First-principles data

- rock salt gallium antimonide: DFT-r2SCAN crystallographic density Dx 6.729 g cm⁻³, average nearest-neighbor distance 2.870 Å, lattice parameter a 5.739 Å, mean distance d_avg of the 6 nearest atoms from the Sb site 2.870 Å; vs experimental value: GaSb (F-43m): density = 5.62 g/cm³ (298 K)
- ScTa₂In₃ in Cmmm, no. 65: PET-MAD-S 1.6 (machine-learned potential) softest optical mode frequency at q = 0 (negative if unstable) 93.36 cm^-1
- MgHgZnTe₃ in Imm2, no. 44: SevenNet-l3i5+D3(BJ) (machine-learned potential) volume per atom 32 Å^3/atom
- MoNi₄ in I4/m, no. 87, uniaxial strain ε = -0.75% along [110]: PET-OMat-S (machine-learned potential) strain energy 0.432 meV atom⁻¹, uniaxial stress (tension positive) -1.548 GPa
- chalcopyrite silver gallium sulfide: DFT-r2SCAN hole effective mass mh* harmonically averaged over directions 0.532 m_e
- Hf₂Ag₂ZnF₁₄ in C2/m, no. 12, pressure: 7.5 GPa: DFT-PBEsol CBM effective mass 1.52 m_e
- pyrochlore Lu₂V₂O₇ in Fd3̄m, no. 227: DFT-PBEsol density of states within about 0.4 eV of the Fermi energy 0.480 states/eV per atom, spin polarization around the Fermi energy 97.80 %, largest local spin magnetic moment μ_spin 1.002 μB; vs experimental value: ordered moment = 0.95 μB (powder, for V, 5 K, SQUID saturation moment per V)
- magnesium orthovanadate (Mg₃V₂O₈) in Cmce, no. 64: DFT-r2SCAN (remark: doubtful) CBM effective mass 4.98 m_e
- scandium disilicide (ScSi₂) in P6/mmm, no. 191: LDA (VWN) density of states within about 0.2 eV of the Fermi energy 0.614 states/eV per atom, average vF 6.006 10⁵ m/s
- GeSeO in P3₁, no. 144: DD-r2SCANH computed min. direct gap 3.422 eV
- TaW₅ in C2/m, no. 12: vdW-DF3-opt2 formation energy from the elements -0.1 eV per atom
- NiPt₆In in P4/mmm, no. 123: DFT-PBEsol density of states within about 0.2 eV of the Fermi energy 1.236 states/eV per atom